Compound  Space group  System  Method  Remark  Highest optical phonon frequency at Γ [1/cm]  measured
Nb5Cr  Cmmm  20 GPa  PET-OMat-S (machine-learned potential)  without LO-TO splitting  286  -
In7N3As3Sb  Imm2  -2.4% uniaxial strain along [001]  PET-OMAD-S (machine-learned potential)  without LO-TO splitting  490  -
Cd2ZnSe3  Imm2  -  Stillinger-Weber (force field)  without LO-TO splitting  311  -
FrCsPb2F6  Fm-3m  under biaxial strain of -1.6% in the (111) plane  r²SCAN  without LO-TO splitting  433  -
CuInSiTe4  I-4  -  GGA-PBEsol  without LO-TO splitting  347  -
calcium wolframate (CaWO4)  P2/c  under biaxial strain of +0.8% in the (100) plane  r²SCAN  without LO-TO splitting  910  unstrained CaWO4 (I41/a): highest zone-centre phonon = 911 cm⁻¹ (room-temperature Raman scattering)
Hg3CdSe2Te2  Pmm2  -  GGA-PBEsol  without LO-TO splitting  170  -
ordered LaAs0.75Sb0.25  Cmmm  -  GGA-PBEsol  without LO-TO splitting  161  -
Ti3NbN4  I4/mmm  -  GFN1-xTB (tight binding)  without LO-TO splitting  510  -
NbPd2Zn3  P4mm  -  MACE-MPA-0 (machine-learned potential)  without LO-TO splitting  189  -
ordered Cd0.8Zn0.2Te  Imm2  -  r²SCAN  without LO-TO splitting  172  -
nickel monoaluminide (NiAl)  Pmmn  -  GGA-PBEsol  without LO-TO splitting  362  -
B6N2P2SbAs  P1  -  PET-MAD-S 1.6 (machine-learned potential)  without LO-TO splitting  1342  -
RuNi  R-3m  -  r²SCAN  without LO-TO splitting  238  -
CsInBr2  R-3m  under biaxial strain of +1.5% in the (0001) plane  GGA-PBEsol  without LO-TO splitting  86  -
ZnCd3SeTe3  R3m  -  SevenNet-0 (machine-learned potential)  without LO-TO splitting  173  -
MgZnS2  I-42d  -  vdW-DF-cx  without LO-TO splitting  356  -
strontium orthoplumbate (Sr2PbO4)  Pbam  -  r²SCAN  without LO-TO splitting  533  -
ordered AlAs0.5P0.5  C222  -  r²SCAN  without LO-TO splitting  438  -
SrPdP  I4_1md  -  DFT-LDA  without LO-TO splitting  331  -
Ti3MoGa2  P4/mmm  -  GGA-PBEsol  without LO-TO splitting  277  -
HfPdGa2  P4/mmm  -  HISS  without LO-TO splitting  221  -
CdRhNiSn  F-43m  -  HSE  without LO-TO splitting  180  -
defect chalcopyrite cadmium aluminum selenide  -  -  r²SCAN  without LO-TO splitting  373  -
Zr2WN3  Immm  -  GGA-PBEsol  without LO-TO splitting  554  -
BaCdCO3F2  P6_3/m  -  r²SCAN+D4  without LO-TO splitting  1462  -
CaCdO2  P4/mmm  -  HSE  without LO-TO splitting  410  -
Pd5Hf  Cmmm  -  HSE  without LO-TO splitting  201  -
Zr2Ti2GeSi  P4mm  +2% biaxial strain in (001), no Poisson relaxation  PET-OMat-S (machine-learned potential)  without LO-TO splitting  313  -
Ba4Mg2PdAuSn4  Imm2  -  r²SCAN  without LO-TO splitting  271  -
Ca2MgBiAs  Cmc2_1  -  r²SCAN  without LO-TO splitting  282  -
HfSnS2Se2  Cm  -  rVV10  without LO-TO splitting  292  -